DFT results

DFT (r2SCAN) gives MgBa2B6O12 (R-3) an enthalpy of formation of -2.87 eV/atom.
hybrid DFT (HSE06) predicts that CuTlSe (Pnma) has a calculated VBM–CBM gap of 0.79 eV. Experiment gives CuTlSe (P4/nmm) a band gap of 0.56 eV (polycrystal, doped, Arrhenius fit of Hall carrier density).
DFT-PBE predicts that TiZn2O4 (Imma) has an enthalpy of formation of -2.08 eV/atom. Experimentally, TiZn2O4 (Fd-3m) has a formation enthalpy of -1650 kJ/mol (298 K, experimental value quoted from Kubaschewski's tables).
r2SCAN+rVV10 gives NaOsWO6 (P21/m) an enthalpy of formation of -1.86 eV/atom.
DFT (r2SCAN) gives AgKF2 (Fd-3m) an enthalpy of formation of -2.02 eV/atom.
DFT (r2SCAN) predicts that NaMn4O8 (F-43m) has an enthalpy of formation of -1.96 eV/atom.
r2SCAN+rVV10 predicts that In2Zn3S6 (P3m1) has a calculated density of 4.41 g/cm3, an energy above the lowest-energy combination of other phases of 73 meV/atom and an E_coh of 3.43 eV/atom. As measured, In2Zn3S6 (hexagonal) has a density of 4.23 g/cm³.
DFT-PBE gives LiRhBe4 (F-43m) a mean atomic volume of 9.4 Å³/atom.